Formula & Space group & Case & Method & Remark & Work function [eV] & measured \\
\hline
fluorite-type cobalt disilicide(111) & - & slab thickness = 12.3 Å & RPBE & - & 4.92 & CoSi2 (Fm-3m): work function 4.77 eV (photoemission in ultrahigh vacuum) \\
LuS (lutetium monosulfide) & P6$_{3}$/mmc & (10-10) slab, slab thickness = 18.8 Å & DFT-r2SCAN & - & 3.82 & - \\
C54 TiSi2 & Fddd & (010) surface, 4.1 Å film & DFT-PBE & - & 4.44 & TiSi2 (Fddd): work function 3.95 eV \\
CIY & C2/m & isolated sheet, 1L & rev-vdW-DF2 & - & 4.57 & - \\
L10 CoPt(110) & P4/mmm & slab thickness = 9.5 Å & DFT-PBE & - & 5.05 & - \\
Al$_{3}$NiRu(100) & I4mm & slab thickness = 9.2 Å & DFT-PBEsol & - & 4.14 & - \\
As$_{3}$Sn$_{4}$(10-11) & R-3m & slab thickness = 3.5 Å & DFT-PBE & - & 4.39 & - \\
cubic zirconium nitride(001) & - & slab thickness = 11.5 Å & vdW-DF & - & 2.20 & ZrN (Fm-3m): work function 3.9 eV \\
ClIn$_{2}$Sb & P-6m2 & isolated sheet, N = 2 layers & DFT (LDA) & - & 4.49 & - \\
Ge$_{2}$Si$_{2}$TaTi(100) & C2 & slab thickness = 4.3 Å & WC & - & 4.32 & - \\
MnP-type rhodium germanide(001) & - & slab thickness = 13.0 Å & DFT-PBE & - & 4.46 & - \\
Ge$_{2}$Si$_{4}$W$_{3}$(100) & C2/m & slab thickness = 11.8 Å & DFT (LDA) & - & 4.90 & - \\
Ti2O & - & (10-11) film, about 11 Å thick, with Ni for the outermost Ti & DFT-HSE06 & doubtful: this k-mesh is coarse for a metal & 4.28 & - \\
CaCo$_{2}$P$_{2}$(100) & I4/mmm & slab thickness = 5.7 Å & DFT (LDA) & - & 4.21 & - \\
AgIn$_{3}$Ni(11-20) & P3m1 & slab thickness = 9.3 Å & DFT-PBE & - & 4.22 & - \\
moncheite (platinum ditelluride) & - & (10-10) slab, slab thickness = 7.0 Å & DFT-PBE & - & 4.93 & PtTe2 (1T, P-3m1): work function 4.65 eV (single crystal, (001) face, ultraviolet photoelectron spectroscopy) \\